{"compound": "HfGeSe4", "space_group": "I41/a", "method": "r²SCAN", "volume per atom [Å^3/atom]": 23}
{"compound": "Zn₂GeO₄ (zinc orthogermanate)", "space_group": "#121", "method": "B1WC", "volume per atom [Å^3/atom]": 13, "experimental value": "Zn2GeO4 (R-3): volume 13.41 Å³/atom (diffraction)"}
{"compound": "AgGaTe₂ (silver gallium ditelluride)", "space_group": "#166", "method": "LDA", "volume per atom [Å^3/atom]": 23, "experimental value": "AgGaTe2 (I-42d): volume 29.51 Å³/atom (diffraction)"}
{"compound": "PbBrI", "space_group": "#166", "system": "+2% biaxial strain in the (0001) plane", "method": "LDA", "volume per atom [Å^3/atom]": 36}
{"compound": "SnTiTe₄", "space_group": "#17", "method": "PBEsol", "volume per atom [Å^3/atom]": 30}
{"compound": "CuAsS", "space_group": "#31", "method": "r²SCAN", "volume per atom [Å^3/atom]": 17, "experimental value": "CuAsS (Pnma): volume 19.37 Å³/atom (diffraction)"}
{"compound": "HfSnSe2Te2", "space_group": "C2/m", "system": "-1% biaxial strain in the (100) plane", "method": "r2SCAN+D3(BJ)", "remark": "doubtful: it relaxed to a cell whose proportions differ from the given one's by over 8%", "volume per atom [Å^3/atom]": 30}
{"compound": "Ca2OS", "space_group": "R-3m", "method": "MACE-MPA-0 (machine-learned potential)", "volume per atom [Å^3/atom]": 18}
{"compound": "Nb3Hg", "space_group": "Pm-3n", "method": "PBEsol", "volume per atom [Å^3/atom]": 18}
{"compound": "Si7C", "space_group": "Pmm2", "method": "vdW-DF2", "volume per atom [Å^3/atom]": 18}
{"compound": "monoclinic copper germanium sulphide", "system": "-0.8% uniaxial strain along [001]", "method": "r²SCAN", "volume per atom [Å^3/atom]": 18}
{"compound": "Rb₄HCl₃", "space_group": "#65", "system": "at 8 GPa", "method": "r²SCAN", "volume per atom [Å^3/atom]": 26}
{"compound": "IrSF", "space_group": "P3m1", "system": "at 6 GPa", "method": "rVV10", "volume per atom [Å^3/atom]": 15}
{"compound": "ordered Sn₀.₅Si₀.₅S₂", "space_group": "#82", "method": "r²SCAN", "volume per atom [Å^3/atom]": 25}
{"compound": "Al₃PSb₂", "space_group": "#156", "method": "r²SCAN", "volume per atom [Å^3/atom]": 26}
{"compound": "AlGaIn₃Sb₅", "space_group": "#8", "method": "PBE0", "volume per atom [Å^3/atom]": 32}